Simulation summary

At the PET-OMat-S (machine-learned potential) level, cubic Re<sub>3</sub>Os intermetallic (Pm-3n) shows an E<sub>form</sub> of 0.22 eV/atom.

According to PBEsol, Ag (Fm-3m) has a highest phonon frequency at q = 0 for the cell used in the calculation of 177.2 cm⁻¹, a Hill-averaged Poisson ratio of 0.365, a polycrystalline longitudinal sound velocity of 3.965 km/s, a v<sub>t</sub> (polycrystal) of 1.830 km/s and an elastic Debye temperature θ<sub>D</sub> of 240.3 K. When it is measured, the Poisson's ratio is 0.37 (polycrystal, 295 K), the longitudinal speed of sound is 3.65 km/s (polycrystal, 295 K), the transverse speed of sound is 1.61 km/s (isotropic) and the Debye temperature is 215 K (fcc, 298 K).

At the GLLB-SC level, rock-salt MgS (+4.5% [110]/[001] shear strain) shows a computed energy gap of 5.02 eV.

At the PBEsol level, beta-WB (Cmcm) shows a V/N of 10.3 Å³/atom. In the lab, WB (I41/amd) shows a volume of 10.27 Å³/atom (diffraction).

According to PBE+D3(BJ), cristobalite-type BPO4 (I-4) (at 4.5 GPa) has a conduction-band effective mass of 0.64 m0.

According to PBEsol, B3 AlAs has a lattice parameter a of 5.682 Å, a ρ of 3.691 g cm⁻³, a mean NN distance of 2.460 Å and an average nearest-neighbor distance around Al (CN = 4) of 2.460 Å. As measured, it has a = 5.662 Å (sphalerite, 298 K) and a density of 3.7 g/cm³.

At the PBEsol level, cubic BaZn intermetallic (Pm-3m) shows a near-Fermi-level density of states (DOS, window half-width ≈ 0.2 eV) of 0.750 states/eV per atom, an avg. Fermi velocity v<sub>F</sub> of 6.300 10⁵ m/s, a Hill-averaged shear modulus G<sub>H</sub> of 18.65 GPa, a Hill-averaged Young's modulus of 44.77 GPa, an elastic constant C<sub>11</sub> of 44.91 GPa and an elastic constant C<sub>12</sub> of 14.86 GPa.

According to PBEsol, LuAuGe (P63mc) (+1.5% biaxial strain in the (0001) plane) has a V/N of 19.8 Å³/atom. As measured, unstrained LuAuGe (P63mc) has a volume of 19.68 Å³/atom (diffraction).

According to PBEsol, rhombohedral Y<sub>2</sub>C (yttrium carbide) (R-3m) ((0001) in-plane biaxial strain of -3%, no out-of-plane cell relaxation) has a near-Fermi-level density of states (DOS, window half-width ≈ 0.2 eV) of 0.840 states/eV per atom, an avg. Fermi velocity v<sub>F</sub> of 2.481 10⁵ m/s, a ħω_p (directional average) of 2.902 eV, a basal-plane Drude plasma energy ħω_p of 3.224 eV, an intraband plasma frequency ω<sub>p</sub> (E ∥ c) of 2.117 eV and a product of resistivity and electron mean free path, averaged over directions of 16.65 10⁻¹⁶ Ω m².

According to r2SCAN, BaRh2P2 (I4/mmm) has a near-Fermi-level density of states (DOS, window half-width ≈ 0.2 eV) of 0.647 states/eV per atom, a ħω_p (directional average) of 4.234 eV, a basal-plane Drude plasma energy ħω_p of 4.464 eV, an intraband plasma frequency ω<sub>p</sub> (E ∥ c) of 3.732 eV, a product of resistivity and electron mean free path, averaged over directions of 13.74 10⁻¹⁶ Ω m² and a ρλ perpendicular to the c-axis of 12.29 10⁻¹⁶ Ω m².

According to PBEsol, hexagonal TiB<sub>2</sub> (-3% isotropic strain within the (0001) plane) has a ρ<sub>ab</sub> (phonon-limited, 300 K) of 4.426 μΩ cm, a phonon-limited electrical resistivity ρ<sub>c</sub> at 300 K of 5.500 μΩ cm, an electron-phonon mass enhancement parameter λ of 0.098 and an average distance an electron travels between collisions at 300 K of 50.50 nm. In experiments on unstrained TiB2 (P6/mmm), the resistivity is 9 μΩ cm (298 K) and the resistivity is 6.5 μΩ cm (single crystal, along c, 293 K).

At the PBE level, trigonal ordered Sc<sub>0.5</sub>Ga<sub>0.5</sub>N (P3m1) (-2% isotropic strain within the (0001) plane) (remark: doubtful) shows a hole effective mass (harmonic mean over directions) of 7.620 m0.

According to PBEsol, tetragonal HfTi<sub>2</sub>C<sub>3</sub> (hafnium titanium carbide) (I4/mmm) has a V/N of 10.7 Å³/atom.

At the PW91 level, rhombohedral NaNCO (R3m) (under 7.5 GPa) shows a computed minimum direct band gap of 4.872 eV.

At the AM05 level, body-centered tetragonal In shows a V/N of 26.0 Å³/atom. In experiments on it, the volume is 26.14 Å³/atom (diffraction).

According to PBEsol, tetragonal TiSiO<sub>4</sub> (I-4m2) (under uniaxial strain of -1.2% in the [110] direction) has a frequency of the lowest Γ-point optical mode (negative values denote imaginary frequencies) of 240.4 cm⁻¹, an orientation-averaged phonon thermal conductivity at 300 K of 23.66 W/m-K, a lattice thermal conductivity perpendicular to the c axis at 300 K of 24.41 W/m-K, a κ<sub>L</sub>,c(300 K) of 22.15 W/m-K and an average lattice thermal conductivity of the isotopically pure crystal at 300 K of 23.81 W/m-K.